crystal & symmetry & case & theory & remark & result & expt. \\
\hline
NbTa$_{2}$N$_{3}$ & P6$_{3}$/mmc & - & PBEsol & - & bulk modulus 345 GPa & - \\
Hf3Bi2 & R-3m & - & LDA & - & computed band gap 0.0 eV & - \\
ordered Sr$_{0.5}$Ca$_{0.5}$O & P4/mmm & - & vdW-DF-cx & - & lowest optical phonon at the zone centre (negative if imaginary) 139.7 cm⁻¹ & - \\
InAg$_{3}$ & P$\bar{6}$m2 & cell parameters taken from Ag$_{3}$Al & LDA & - & density of states within about 0.2 eV of the Fermi level 0.202 states/eV per atom; mean Fermi velocity 11.73 10⁵ m/s & - \\
AlInAg$_{2}$Pd$_{2}$Zr$_{2}$ & P$\bar{4}$m2 & - & HSE06 & doubtful: it includes the strain energy of another functional's geometry & formation energy -0.6 eV per atom & - \\
NaTlS & P4/nmm & - & MACE-MPA-0 (machine-learned potential) & doubtful: it includes the strain energy of another functional's geometry & formation energy -0.7 eV per atom & - \\
TiLuN$_{2}$ & R$\bar{3}$m & - & r2SCAN & without LO-TO splitting & highest zone-center phonon 615 cm⁻¹ & - \\
ordered Cd$_{0.25}$Zn$_{0.75}$Se & Pm & cell parameters taken from MgZn$_{3}$Se$_{4}$ & GW (G0W0 from HSE06) & - & computed smallest direct gap 2.610 eV & Cd0.25Zn0.75Se (alloy, F-43m): band gap = 2.46 eV (film, 15 K, photoluminescence) \\
CH$_{4}$ & C2/c & external pressure of 8 GPa & HSE06+D3 & - & longest distance from H to its first shell of neighbours 1.081 Å; change in volume -37.60 % & - \\
ordered ScAl$_{0.5}$Ga$_{0.5}$ & P4/mmm & - & PET-OMAD-S (machine-learned potential) & - & elastic constant C44 82.93 GPa; Poisson's ratio (Hill average) 0.280; longitudinal speed of sound in a polycrystal 5.577 km/s; transverse speed of sound in a polycrystal 3.085 km/s; elastic Debye temperature 387.6 K & - \\
Nb4B2SnSe & P-6m2 & - & r2SCAN & - & density 7.739 g/cm³; mean distance to the nearest neighbour 2.408 Å; lattice constant a 3.373 Å; lattice constant c 12.87 Å; mean distance from the Se site to its 6 nearest neighbours 2.687 Å & - \\
AuAgRh$_{2}$Hf$_{8}$ & I4/mmm & (110) biaxial strain, ε = -1% & PBEsol & - & lowest optical phonon at the zone centre (negative if imaginary) 59.35 cm⁻¹ & - \\